According to EAM (force field), intermetallic CoPdNi (#44) (-1.6% biaxial strain in the (001) plane) has a cell volume per atom of 12.3 Å³/atom.
At the r2SCAN level, PtSbSe (#198) shows a cell volume per atom of 21.7 Å³/atom.
According to SevenNet-l3i5+D3(BJ) (machine-learned potential), lead scandium bismuth oxide (Pb2ScBiO6) (#148) (+1.5% uniaxial strain along [0001]) has a cell volume per atom of 14.4 Å³/atom.
At the PBEsol level, intermetallic PdNiSn4 (#123) (+0.75% uniaxial strain along [001]) shows a cell volume per atom of 21.1 Å³/atom.
At the PBEsol level, intermetallic Ru4Rh2NiAl7 (#12) (at 12 GPa) shows a cell volume per atom of 12.3 Å³/atom.
According to rVV10, C3H7NO2 (#2) (at 2 GPa) has a cell volume per atom of 7.7 Å³/atom. As measured, C3H7NO2 (P-1) at ambient pressure has a volume of 9.91 Å³/atom (diffraction).
At the r²SCAN-L level, CdHg4SeTe4 (#44) shows a cell volume per atom of 34.9 Å³/atom.
At the HISS level, intermetallic Ni2PtAl3 (#65) shows a cell volume per atom of 12.6 Å³/atom.
According to PBEsol, F6GeK2Mn (#148) (+2% biaxial strain in the (0001) plane) has a cell volume per atom of 15.6 Å³/atom.
According to SevenNet-0 (machine-learned potential), BaPbRu2O6 (P3m1) has a cell volume per atom of 15.5 Å³/atom.
At the PET-OMat-S (machine-learned potential) level, intermetallic NbSn2 (#70) (+0.8% biaxial strain in the (001) plane) shows a cell volume per atom of 23.1 Å³/atom. Measurements on unstrained NbSn2 (Fddd) find a volume of 22.12 Å³/atom (diffraction).
At the MACE-MPA-0 (machine-learned potential) level, Ge5SSe2Te2 (#166) (at 1 GPa) shows a cell volume per atom of 23.4 Å³/atom.
At the r2SCAN level, intermetallic Pd6Cd (#148) shows a cell volume per atom of 15.6 Å³/atom.
According to rev-vdW-DF2, S2Se2Te2Zr3 (#156) (P3m1 order with 17% unlike pairs) has a cell volume per atom of 25.8 Å³/atom.
According to r2SCAN, HfCuGa2 (Cmcm) has a cell volume per atom of 15.6 Å³/atom.
At the r2SCAN level, intermetallic FeCo7 (#69) shows a cell volume per atom of 10.9 Å³/atom.